Calculated properties

| compound | space group | system | theory | remark | V/N [Å^3/atom] | measured |
|---|---|---|---|---|---|---|
| SrZnC2O6 | R-3, rhombohedral | - | BLYP | - | 12.5 | - |
| Ti2C (dititanium carbide) | P-3m1, trigonal | - | AM05 | - | 12.9 | - |
| TaHfInC | P-6m2 | - | PBEsol | - | 16.1 | - |
| Ti2PtNiGe2 | R3m | +2% uniaxial strain along [0001] | r2SCAN | - | 16.4 | - |
| Ti2ZnN | P63/mmc | +1% biaxial strain in the (0001) plane | HSE06 | - | 13.2 | - |
| BaMg2SeS2 | Immm, orthorhombic | - | PET-OMat-S (machine-learned potential) | - | 24.6 | - |
| Zr4CN3 | R-3m, rhombohedral | at 3 GPa | vdW-DF3-opt1 | - | 12.0 | - |
| Ti2Sn | I4/mmm | - | r2SCAN | - | 18.2 | Ti2Sn (P63/mmc): volume 17.81 Å³/atom (diffraction) |
| Mn3Sn | Fm-3m | - | r2SCAN | not the ground state | 16.3 | Mn3Sn (P63/mmc): volume 15.77 Å³/atom (diffraction) |
| GePTe3 | R-3 | - | LDA | - | 26.7 | - |
| CaCo2Ge2 | Fmmm, orthorhombic | - | MACE-MPA-0 (machine-learned potential) | - | 16.3 | - |
| GaAlBi2 | I-42d | - | r2SCAN+rVV10 | - | 31.7 | - |
| InAl3P4 | Pmm2 | - | LDA | - | 21.1 | - |
| RuPd5GeSi2 | Amm2 | - | PBEsol | - | 14.2 | - |
| ordered GaP0.2As0.6Sb0.2 | R3m, rhombohedral | +1.5% uniaxial strain along [11-20] | PBEsol | - | 23.4 | - |
| ordered Sn0.5Ge0.2Si0.3 | R3m, rhombohedral | at 1 GPa | PBEsol | - | 27.1 | - |